Task: estimate the r²SCAN result for tetragonal neptunium disilicide (NpSi₂) [I4₁/amd].
Answer: maximum local magnetic moment 3.60 μ_B, μ_0M_s 0.00 T, abs(P(EF)) 0.00 % and energy of the lowest non-ferromagnetic order relative to the ferromagnetic state -93 meV per magnetic atom

Q: What does r²SCAN give for the (321) surface of Nb [Im-3m] (slab: large)?
A: The F adsorption energy (r2SCAN) is -2.41 eV.

Q: What does band alignment (HSE06, as a correction to r²SCAN) give for the (210) surface plane of fresnoite (Ba₂TiSi₂O₈) (remark: from the mean of two faces 2.0 eV apart; about 0.8 eV more on a face of like energy; a learned potential puts a cut that couldn't be used 0.43 J/m² lower)?
A: The E_CBM − E_CBM(InP) at the HSE06 level is 2.65 eV.

Q: What does r²SCAN+U give for Ruddlesden–Popper Sr₃Ti₂O₇ [I4/mmm]?
A: The formation energy per atom is -3.41 eV/atom.

Q: What does r²SCAN give for the (303̄1) surface plane of hexagonal GdNi₂Zn₃ [P6/mmm]?
A: The specific surface energy is 1.50 J m-2.

Task: estimate the r²SCAN+rVV10 result for the (100) surface plane of orthorhombic niobium hemicarbide (Nb₂C) [Pnma].
Answer: specific surface energy 3.61 J m-2

Task: estimate the r²SCAN result for orthorhombic TmCoSi₂ [Cmcm] (remark: 4f levels left out).
Answer: calculated band-gap energy 0.00 eV

Task: estimate the GGA-PBEsol result for tetragonal TiCd [P4/nmm].
Answer: mean atomic volume 18.2 Å3/atom
When it is measured, the volume is 18.88 Å³/atom (diffraction).

Q: What does DD-RSH-CAM with spin-orbit coupling give for orthorhombic strontium tellurate (SrTeO₄) [Pbcn]?
A: The calculated band-gap energy is 6.53 eV.

Task: estimate the r²SCAN+rVV10 result for tetragonal Sc₄TiN₅ [I4/mmm].
Answer: mean atomic volume 10.9 Å3/atom

Q: What does r²SCAN give for the (001) surface plane of tetragonal Zr₂CN [P4/mmm]?
A: The specific surface energy is 1.65 J m-2.

Q: What does r²SCAN give for monoclinic sodium tetratitanate (Na₂Ti₄O₉) [C2/m]?
A: The formation energy per atom is -3.06 eV/atom.

Task: estimate the r²SCAN+rVV10 result for AgGaSeS [Cc].
Answer: mass density 5.27 g cm⁻³, ΔE vs. competing phases 3 meV atom⁻¹ and cohesive energy Ec 3.56 eV/atom

Q: What does r²SCAN+rVV10 give for the (100) surface plane of tetragonal Ga₃(BN₄O₁₂)(NO₂)₄(NO₃)₁₂ [I4̄]?
A: The specific surface energy is 0.22 J m-2.

Q: What does r²SCAN give for monoclinic Ca₇CdZr₁₂O₃₂ [Cm]?
A: The calculated band-gap energy is 4.32 eV.

Task: estimate the r²SCAN result for Ti3VMo [P21/m].
Answer: mass density 5.96 g cm⁻³, ΔE vs. competing phases 8 meV atom⁻¹, cohesive energy Ec 4.92 eV/atom and density of states at the Fermi level 0.97 per eV per atom

Q: What does r²SCAN give for BaAl2Si2 [Pnma]?
A: The mean atomic volume is 23.4 Å3/atom.
In the lab, BaAl2Si2 (Pnma) shows a volume of 23.16 Å³/atom (298 K, diffraction).

Task: estimate the r²SCAN result for tetragonal YTaGe [P4/nmm].
Answer: formation energy per atom -0.70 eV/atom

Q: What does r²SCAN give for the (001) surface of AgHg2InS4 [I-42m]?
A: The specific surface energy is 0.18 J m-2.

Q: What does the study of doping limits (r²SCAN, against HSE06's band edges) give for tetragonal Mg₂SnGeP₄ [I4̄]?
A: The n-type doping limit below the CBM is 0.40 eV and the p-type doping limit above the VBM is 0.65 eV.

Q: What does r²SCAN give for monoclinic Co₁₅B₁₆Sb [Cm]?
A: The compression modulus is 276 GPa.

Q: What does HSE06+D3 give for Cu2SeCl [I-42d]?
A: The maximum local magnetic moment is 0.27 μ_B and the μ_0M_s is 0.15 T.

Q: What does the study of a defect (r²SCAN+rVV10, against HSE06's band edges) give for interstitial Ga in realgar (As4S4) [P21/c]?
A: The defect formation energy at mid-gap under the most favorable growth conditions is 2.66 eV and the ΔEf of the interstitial (EF at mid-gap, μ of the pure element) is 1.11 eV.

Q: What does r²SCANh give for MnSn7O16 [R-3]?
A: The calculated band-gap energy is 3.07 eV.
In the lab, Sn0.875Mn0.125O2 (rutile (cassiterite), P42/mnm) shows an optical gap of 3.55 eV (doped, film, 300 K, optical absorption).